DFT results

At the LDA level, SnCdO₂ (space group No. 129) shows a formation energy per atom of -1.15 eV atom⁻¹.
According to PBEsol, ordered Ga₀.₅Al₀.₅As (space group No. 156) (constrained to the GaAlP₂ lattice) has a calculated minimum vertical band gap of 1.221 eV.
According to PBE, Hg₄GeS₆ (space group No. 9) has a volume of 25.3 Å^3/atom.
At the PBEsol level, ScBa2TaO6 (space group Pmm2) (remark: doubtful: it includes the strain energy of another functional's geometry) shows a formation energy per atom of -3.20 eV atom⁻¹.
According to PBE+D3(BJ), AlB₅P₆ (space group No. 38) has a formation energy per atom of 0.15 eV atom⁻¹.
At the r2SCAN level, GaTlSeTe (space group No. 99) (remark: doubtful: it includes the strain energy of another functional's geometry) shows a formation energy per atom of -0.08 eV atom⁻¹.
According to MACE-MPA-0+D3(BJ) (machine-learned potential), Sn₂GeSiO₈ (space group No. 5) has a minimum optical phonon frequency ω_min at the Γ point (imaginary modes negative) of 66.91 1/cm.
At the PBE+D3(BJ) level, ordered InSe₀.₇₅S₀.₂₅ (space group No. 160) (at a pressure of 4 GPa) shows a volume of 25.8 Å^3/atom.
At the AM05 level, Au2ZnSnSe4 (space group Aem2) (remark: doubtful: it includes the strain energy of another functional's geometry) shows a relative energy vs. I4̄ ordering of 43.27 meV/atom.
According to rev-vdW-DF2, ordered GaTe₀.₅Se₀.₅ (space group No. 156) has a minimum optical phonon frequency ω_min at the Γ point (imaginary modes negative) of 22.49 1/cm.
At the LDA level, Nb₂LiKO₆ (space group No. 155) (at a pressure of 4 GPa) shows a me* of 0.48 mₑ.
At the PBEsol level, SnMg₃O (space group No. 221) shows a compression modulus of 75 GPa.
According to MS2, Ba3Al2Sn2 (space group Immm) has an electronic density of states near the Fermi level (within about 0.2 eV) of 0.353 states/eV per atom.
According to SevenNet-l3i5 (machine-learned potential), SnGeSi (space group No. 12) ((001)-plane biaxial strain: -0.5%) has a volume of 25.7 Å^3/atom.
At the PBE level, BaSi₆N₈ (space group No. 44) ((100)-plane biaxial strain: -1%) shows a hole conductivity effective mass (directional harmonic mean) of 1.860 mₑ, an energy relative to the unstrained structure of 2.837 meV/atom and a mean in-plane stress σ∥ (positive = tensile) of -3.616 GPa.
At the GW (G₀W₀@PBE) level, AlBN₂ (space group No. 156) shows a calculated VBM–CBM gap of 5.60 eV.
According to PBE, Hf3ZrS8 (space group Immm) has a formation energy per atom of -1.45 eV atom⁻¹.
At the PBEsol level, CoFeO₂ (space group No. 10) (-2.25% biaxial strain parallel to (100), zero out-of-plane strain) shows a total magnetic moment per atom of 0.00 μB/atom.
At the PBEsol level, LiBiZr2Se6 (space group Pmm2) (at 1 GPa) shows a hole conductivity effective mass (directional harmonic mean) of 0.638 mₑ.
In the lab, ZnK4P2 (R-3m) shows a volume of 34.53 Å³/atom (diffraction). At the PBE+D3 level, ZnK₄P₂ (space group No. 166) shows a volume of 34.0 Å^3/atom.
Measurements on AgZn (Pm-3m) find a C11 of 101.9 GPa (ultrasonic pulse-echo data of Matsuo 1980). According to vdW-DF-C09, β′-AgZn (space group No. 221) has an electronic density of states near the Fermi level (within about 0.2 eV) of 0.236 states/eV per atom, a mean carrier speed at the Fermi energy of 14.38 10⁵ m/s, a Hill-averaged shear modulus GH of 32.98 GPa, a Young's modulus E in the Hill approximation of 91.03 GPa, an elastic constant C11 of 133.8 GPa and a VRH Poisson's ratio of 0.380.
At the PBE level, InGaAsBi (space group No. 25) (remark: doubtful: differences from other cells or methods may come from unequal k-meshes, smearings or other settings; without LO-TO splitting) shows a highest phonon wavenumber at q = 0 (without LO–TO splitting) of 199 1/cm.
According to r²SCAN+rVV10, VWS₂Te₂ (space group No. 156) has an electronic DOS g(EF) of 0.123 states/eV per atom, a spin polarization around the Fermi energy of 87.18 % and a largest single-site spin moment (m_max) of 1.139 Bohr magnetons.
At the PBEsol level, BN (space group No. 225) (remark: doubtful: it includes the strain energy of another functional's geometry) shows an energy difference ΔE with respect to the wurtzite phase of 1667 meV/atom.
According to PBE+U, ZnMnO₂ (space group No. 156) (spin-unpolarized) (remark: doubtful: it includes the strain energy of another functional's geometry) has an energy relative to the FM-initialized state of 4328 meV per Mn atom.
At the PBE level, ordered Ge₀.₂Si₀.₈ (space group No. 160) (under uniaxial strain of +3% in the [112̄0] direction) shows a calculated minimum vertical band gap of 0.939 eV.
According to PBE, CoMnTaSc (space group No. 99) (remark: doubtful) has an electronic density of states near the Fermi level (within about 0.2 eV) of 0.454 states/eV per atom and a spin polarization around the Fermi energy of 13.89 %.
According to WC, HfTiGe2Si2 (space group C2) has an electronic density of states near the Fermi level (within about 0.2 eV) of 0.337 states/eV per atom.
According to revPBE+D3(BJ), Al₃PAs₂ (space group No. 156) has an elastic constant C13 of 41.83 GPa, an elastic constant C33 of 162.0 GPa, an elastic constant C44 of 39.52 GPa, a VRH Poisson's ratio of 0.267, a hardness (Vickers, empirical estimate) of 6.808 GPa and a longitudinal wave speed cL in a polycrystal of 6.471 km s⁻¹.
According to LDA, a 2D sheet of SnTiSe₄ (biaxial in-plane strain ε = -0.75%) has a minimum optical phonon frequency ω_min at the Γ point (imaginary modes negative) of 20.03 1/cm.
At the PBE level, LiBS2 (space group R3m) (at 4 GPa) shows a volume strain εV of -5.808 %.
According to PBE0, Zr₂BaSrO₆ (space group No. 38) has a calculated VBM–CBM gap of 5.52 eV.